{"compound": "rhombohedral BAlNP", "space_group": "R3m", "method": "PET-OMAD-S (machine-learned potential)", "volume [Å³/atom]": 11.4}
{"compound": "orthorhombic lithium iron chloride (LiFeCl4)", "space_group": "Cmmm", "method": "DFT-PBE", "remark": "not the ground state", "density [g/cm³]": 2.475, "mean distance to the nearest neighbour [Å]": 2.402, "lattice constant a [Å]": 8.049, "lattice constant b [Å]": 9.526, "lattice constant c [Å]": 3.580, "mean distance from the Cl site to its 3 nearest neighbours [Å]": 2.538}
{"compound": "trigonal germanium carbide", "space_group": "P3m1", "method": "DFT-PBEsol", "volume [Å³/atom]": 11.9}
{"compound": "rhombohedral bismuth thallium sulfide (BiTlS3)", "space_group": "R3c", "system": "at a pressure of 0.5 GPa", "method": "PBE0", "calculated band gap [eV]": 1.75}
{"compound": "SnSi5C6", "space_group": "P3m1", "system": "at 1.5 GPa", "method": "DFT-PBE", "hole mass (harmonic mean over directions) [m_e]": 0.570}
{"compound": "orthorhombic tantalum tungsten nitride (TaWN2)", "space_group": "Amm2", "system": "lattice parameters set to TaNbN2 values", "method": "DFT-PBEsol", "calculated band gap [eV]": 0.00}
{"compound": "tetragonal strontium hafnium tin oxide (Sr2HfSnO6)", "space_group": "I4/m", "method": "DFT-r2SCAN", "lowest optical phonon at the zone centre (negative if imaginary) [cm⁻¹]": -69.00}
{"compound": "Al3AsSb2", "space_group": "Imm2", "system": "+1.6% biaxial strain in the (001) plane", "method": "DFT (LDA)", "energy relative to the unstrained cell [meV/atom]": 3.598, "mean in-plane stress, positive in tension [GPa]": 1.365}
{"compound": "monoclinic Ru2Co4NiPt intermetallic", "space_group": "P2/m", "system": "biaxial ε_∥ = -3%, (010) plane", "method": "DFT-PBE", "longest distance from Pt to its first shell of neighbours [Å]": 2.670, "strain normal to the (010) plane [%]": 2.400}
{"compound": "tetragonal strontium titanium niobium oxide (Sr2TiNbO6)", "space_group": "P4/mmm", "system": "shear strain of +4.5% between the [110] and [001] directions", "method": "DFT-r2SCAN", "density of states within about 0.2 eV of the Fermi level [states/eV per atom]": 0.197, "energy relative to the unstrained cell [meV/atom]": 7.402, "shear stress [GPa]": 4.193}
{"compound": "monoclinic PdCo3SiGe", "space_group": "Pm", "method": "SevenNet-0 (machine-learned potential)", "volume [Å³/atom]": 12.2}
{"compound": "bcc Fe", "space_group": "Im-3m", "measured": "saturation moment per atom = 2.2 μB (bulk)", "method": "PBEsol+SOC", "net moment [μB/atom]": 2.17}
{"compound": "SnGe3Si2N8", "space_group": "Pm", "method": "DFT (LDA)", "mean electron mass [m_e]": 0.34}
{"compound": "tetragonal ordered Ta0.5Nb0.5Ru3", "space_group": "P4/mmm", "method": "SCAN", "remark": "doubtful: it includes the strain energy of another functional's geometry", "energy of formation [eV/atom]": -0.14}
{"compound": "NbP", "space_group": "I41md", "system": "-3% biaxial strain in the (001) plane", "measured": "unstrained NbP (non-centrosymmetric body-centred tetragonal (NbAs type), I41md): highest zone-centre phonon = 389.2 cm⁻¹ (single crystal, 300 K, polarized micro-Raman)", "method": "revPBE", "remark": "without LO-TO splitting", "top optical phonon [cm-1]": 393}
{"compound": "tetragonal ordered HfSi1.5Ge2.5", "space_group": "I-4m2", "method": "rev-vdW-DF2", "energy of formation [eV/atom]": 0.33}
{"compound": "SnSi7", "space_group": "Amm2", "method": "PET-OMat-S (machine-learned potential)", "bulk modulus [GPa]": 77}
{"compound": "elpasolite cesium lithium lanthanum chloride", "space_group": "Fm-3m", "system": "at a pressure of 1.5 GPa", "method": "PET-MAD-S 1.6+D3(BJ) (machine-learned potential)", "volume [Å³/atom]": 28.3}
{"compound": "monoclinic ordered AlP0.5As0.5", "space_group": "Pm", "system": "uniaxial strain ε = +0.8% along [010]", "method": "PET-OMat-S+D3(BJ) (machine-learned potential)", "volume [Å³/atom]": 21.5}
{"compound": "monoclinic AlIn2Sc2BN6", "space_group": "Cm", "method": "DFT-PBE", "mean electron mass [m_e]": 0.24}
{"compound": "orthorhombic osmium diantimonide", "space_group": "Pnnm", "measured": "band gap = 0.2 eV", "method": "DFT-HSE06", "calculated band gap [eV]": 0.96}
{"compound": "cubic CuAl intermetallic", "space_group": "Pm-3m", "system": "lattice parameters set to NiAl values", "measured": "unstrained CuAl (body-centred orthorhombic): Young's modulus = 138 GPa", "method": "MACE-MPA-0 (machine-learned potential)", "shear modulus (Hill average) [GPa]": 43.78, "Young's modulus (Hill average) [GPa]": 121.9, "elastic constant C11 [GPa]": 201.1, "elastic constant C12 [GPa]": 182.4, "elastic constant C44 [GPa]": 105.3, "Poisson's ratio (Hill average)": 0.392}
{"compound": "monoclinic sodium bismuth cobalt oxide (Na3BiCo2O6)", "space_group": "C2/m", "method": "PBE+U", "lattice constant a [Å]": 5.528, "lattice constant b [Å]": 9.577, "lattice constant c [Å]": 5.753, "β of the conventional cell [°]": 108.5}
{"compound": "In2O3", "space_group": "R-3", "system": "+1.8% shear strain between [0001] and [11-20]", "method": "DFT-PBEsol", "energy relative to the unstrained cell [meV/atom]": 0.634, "shear stress [GPa]": 0.858}